Calculated properties

monoclinic Bi4Ti3O12 (BIT) (space group C2/m) / HSEsol / calculated band gap 3.11 eV [lab value: Bi4Ti3O12 (phase not stated): band gap 3.1 eV]
HfS3SeSn, 2D slab, uniaxially strained in-plane by +1.6%, normal to a shortest lattice vector / HSE06 / calculated band gap 0.91 eV
ε-InSe (space group P-6m2), +3% biaxial strain in the (0001) plane / r2SCAN+rVV10 (remark: doubtful: the gap is so narrow that the bands may be crossed or inverted) / calculated band gap 0.12 eV [lab value: unstrained InSe (P-6m2): band gap 1.31 eV (4 K, near-band-edge photoluminescence peak)]
Y3ScIn2N6 (space group Pmmm) / LDA / calculated band gap 0.33 eV